Simulation summary

According to RPBE, half-Heusler ScAuSn (space group F-43m, no. 216) (+3% uniaxial strain along [001], other dimensions held) (remark: doubtful: the gap is so narrow that the bands may be crossed or inverted) has a theoretical Eg^dir of 1.040 eV.
At the DFT-PBE level, Mn7Pt15Zn6 (space group P-3m1, no. 164) shows a largest single-site spin moment (m_max) of 3.830 Bohr magnetons.
At the DFT-r2SCAN level, wurtzite aluminum phosphide (space group P6_3mc, no. 186) (-3.6% biaxial strain in the (11-20) plane, other dimensions held) shows a minimum optical phonon frequency ω_min at the Γ point (imaginary modes negative) of 96.82 cm⁻¹.
According to DFT (LDA), SnCd3Se2Te2 (space group P4mm, no. 99) (+3% biaxial strain in the (001) plane, other dimensions held) has a density of electronic states g(E) within roughly 0.2 eV on either side of the Fermi level of 0.251 states/eV per atom, a strain energy Es of 19.22 meV atom⁻¹ and a direction-averaged in-plane stress σip (positive for tension) of 3.802 GPa.
At the DFT-r2SCAN level, ThBi2 (space group P4/nmm) (at 2 GPa) shows an a-axis lattice constant of 4.507 Å, a c-axis length of 9.256 Å, a density of 11.48 g/cc, a nearest-neighbor distance averaged over all atoms of 3.251 Å, a shortest center-to-vertex distance in the Th coordination polyhedron of 3.283 Å and a longest center-to-vertex distance in the Th coordination polyhedron of 3.423 Å. Experiment gives ThBi2 (C38 (Cu2Sb type), P4/nmm) at ambient pressure a = 4.495, c = 9.308 Å.
According to PET-OMAD-S (machine-learned potential), HgAg3 (space group Pm-3m, no. 221) has a K0 of 111 GPa.
According to SevenNet-l3i5 (machine-learned potential), Li2O (lithium oxide) (space group Fm-3m, no. 225) (+2.4% biaxial strain in the (001) plane) has a strain energy Es of 5.927 meV atom⁻¹ and a direction-averaged in-plane stress σip (positive for tension) of 4.553 GPa.
According to MACE-MPA-0 (machine-learned potential), In4Al4As7Sb (space group Pm, no. 6) has a minimum optical phonon frequency ω_min at the Γ point (imaginary modes negative) of 40.60 cm⁻¹.
At the PET-OMat-S (machine-learned potential) level, W2TiVO8 (space group Pmmm, no. 47) (+1.8% shear strain between [010] and [001]) (remark: doubtful: it relaxed to a cell whose proportions differ from the given one's by over 8%) shows a strain energy Es of 0.502 meV atom⁻¹ and a tangential stress of 0.770 GPa.
According to DFT-PBEsol, Li2VNbO6 (space group R-3) has a heat of formation of -2.4 eV atom⁻¹.
At the r2SCAN+rVV10 level, Ga5AlN6 (space group R3) (-1.6% biaxial strain in the (0001) plane) shows a me* of 0.22 m_e.
According to DFT (LDA), rock-salt silver chloride has a mean atomic volume of 19 Å³/atom. When it is measured, the volume is 21.33 Å³/atom (diffraction).